Simulation summary

NaYIr5Cu5 [Cmm2] by PET-MAD-S 1.6 (machine-learned potential) -> volume 15.6 Å³ per atom
HgCr2S4 [Fd-3m], +1% uniaxial strain along [001] by CHGNet 0.3.0 (machine-learned potential) -> volume 19.8 Å³ per atom
Pb2LaTaO6 [P4/mmm] by r2SCAN meta-GGA -> volume 16.2 Å³ per atom
Co3Ni2Si10 [Immm], uniaxial [100] strain of +2.4% by MS2 -> volume 12.7 Å³ per atom
GeSSe [P3m1] by PET-MAD-S 1.6+D3(BJ) (machine-learned potential) -> volume 21.2 Å³ per atom
Tb2Fe3Co9P7 [P-6] by DFT (PBE) -> volume 12.0 Å³ per atom
ice VIII (H2O) by DFT-LDA -> volume 5.3 Å³ per atom [expt.: volume = 6.20 Å³/atom (diffraction)]
Ni2AuIn3 [Cccm], 5 GPa by DFT (PBEsol) -> volume 17.8 Å³ per atom
Fe6CoNi [Amm2] by PET-OMat-S (machine-learned potential) -> volume 11.5 Å³ per atom
kappa-Fe3AlC, -0.75% equibiaxial strain in (110) by DFT (PBE) (remark: doubtful) -> volume 10.6 Å³ per atom
Ta5Hf3C8 [R-3m] by DFT (PBEsol) -> volume 11.4 Å³ per atom
AlB2-type MgB2, uniaxial [1-100] strain of +4.5% by PET-OMAD-S (machine-learned potential) -> volume 9.8 Å³ per atom [expt.: unstrained MgB2 (P6/mmm): volume = 9.68 Å³/atom (diffraction)]
1T-SnSSe by DFT-LDA -> volume 23.0 Å³ per atom
MgScSe2I [I-4m2], at 3 GPa by DFT (PBEsol) -> volume 27.1 Å³ per atom
anatase TiO2 [I41/amd], -0.5% biaxial strain in the (110) plane by GFN1-xTB (tight binding) -> volume 10.1 Å³ per atom [expt.: unstrained TiO2 (I41/amd): volume = 11.35 Å³/atom (298 K, diffraction)]
RuCoPtSi6 [P-3m1], P-3m1 site ordering, fraction of unlike pairs = 33% by DFT (PBEsol) -> volume 14.4 Å³ per atom
Na3Au3Sb2 [R-3m] by DFT (PBE) -> volume 25.7 Å³ per atom
ZrO2 [Pca21], +2% biaxial strain in the (100) plane by PET-OMat-S (machine-learned potential) -> volume 11.9 Å³ per atom [expt.: unstrained ZrO2 (Pca21): volume = 11.28 Å³/atom (diffraction)]
InBNSb [P-6m2] by PBE+D3 -> volume 20.2 Å³ per atom
TaRu2Al [P4/mmm], +1.5% uniaxial strain along [100] by PET-OMAD-S (machine-learned potential) -> volume 14.4 Å³ per atom
ZnPbSSe [P3m1] by PET-OMAD-S (machine-learned potential) -> volume 27.6 Å³ per atom
LiMg2Ag [Fm-3m] by DFT (PBEsol) -> volume 17.9 Å³ per atom
WMoO6 [P4/nmm], -1% biaxial strain in the (001) plane by DFT (PBE) -> volume 14.4 Å³ per atom
AuScGa2 [Fm-3m] by DFT (PBE) -> volume 17.9 Å³ per atom